Computed values

PBE+U run on NaCdVO4 (sodium cadmium vanadium oxide) (Cmcm, #63) finished: a = 5.950 Å, unit-cell edge length b = 9.312 Å, cell length c = 7.132 Å [experiment: a = 5.788, b = 9.125, c = 6.99 Å (diffraction, on the paper's own axes)]
LDA run on AlGeP (P3m1) finished: E_form = -0.35 eV atom⁻¹